TaReSe₄ [P2/m] | LDA (VWN) | DOS within ~0.2 eV of EF: 0.332 states/eV per atom
ordered Si₀.₅Ge₀.₅ [P3m1] | rev-vdW-DF2 (remark: without LO-TO splitting) | highest optical phonon frequency at Γ: 480 1/cm; vs measured: Si0.5Ge0.5 (diamond-type random alloy, Fd-3m): highest zone-centre phonon = 490 cm⁻¹ (film, 300 K, Raman scattering)
HfTiO4 [Pmn21], +2.25% shear strain between [001] and [010] | PBE (remark: doubtful) | hole effective mass mh* harmonically averaged over directions: 4.195 m_e
CaTi₂GeO₆ [Fm3̄m] | LDA | computed smallest direct gap: 1.926 eV